{"formula": "tetragonal Cu4Ni5Co", "sg": "P4/mmm", "case": "(110) surface, 5.2 Å slab", "xc": "r2SCAN meta-GGA", "remark": "doubtful", "net magnetization [Bohr magnetons per atom]": 0.48}
{"formula": "orthorhombic NiEuSi2", "sg": "Cmcm", "case": "(001) surface, 6.0 Å slab", "xc": "r2SCAN meta-GGA", "remark": "not the ground state", "net magnetization [Bohr magnetons per atom]": 1.75}
{"formula": "AlNiCa", "case": "(010) film, roughly 8 angstroms thick, using the ordered phase's crystallographic axes, outermost nickel atoms replaced by cobalt", "xc": "r2SCAN meta-GGA", "net magnetization [Bohr magnetons per atom]": 0.25}
{"formula": "tetragonal NiCoIr2Zr2Hf2", "sg": "P-4m2", "xc": "r2SCAN+rVV10", "net magnetization [Bohr magnetons per atom]": 0.24}
{"formula": "tetragonal AgNiPt4", "sg": "P4/mmm", "case": "(101) surface, 10.7 Å slab", "xc": "HSE06 hybrid DFT", "net magnetization [Bohr magnetons per atom]": 0.34}
{"formula": "Fe3Si", "sg": "P63/mmc", "xc": "vdW-DF-C09", "net magnetization [Bohr magnetons per atom]": 1.11, "experiment": "Fe3Si (Fm-3m): saturation moment per atom 1.2 μB (saturation magnetization)"}
{"formula": "Cu2MnSiS4", "sg": "I-42m", "case": "(100) surface, 10.6 Å film", "xc": "HISS", "net magnetization [Bohr magnetons per atom]": 0.62}
{"formula": "V2IrTe6", "sg": "C2/m", "xc": "HSE06 hybrid DFT", "net magnetization [Bohr magnetons per atom]": 0.41}
{"formula": "Li3CeAs2", "sg": "P-3m1", "xc": "GGA-PBEsol", "net magnetization [Bohr magnetons per atom]": 0.15}
{"formula": "orthorhombic VBaN3", "sg": "Cmcm", "case": "(100) surface, 8.5 Å slab", "xc": "GGA-PBEsol", "net magnetization [Bohr magnetons per atom]": 0.09}
{"formula": "tetragonal MnMgP", "sg": "P4/nmm", "case": "(100) surface, 3.7 Å slab", "xc": "HSEsol", "net magnetization [Bohr magnetons per atom]": 1.33}
{"formula": "tetragonal FePdOTe", "sg": "P4/nmm", "xc": "DFT-LDA", "net magnetization [Bohr magnetons per atom]": 0.71}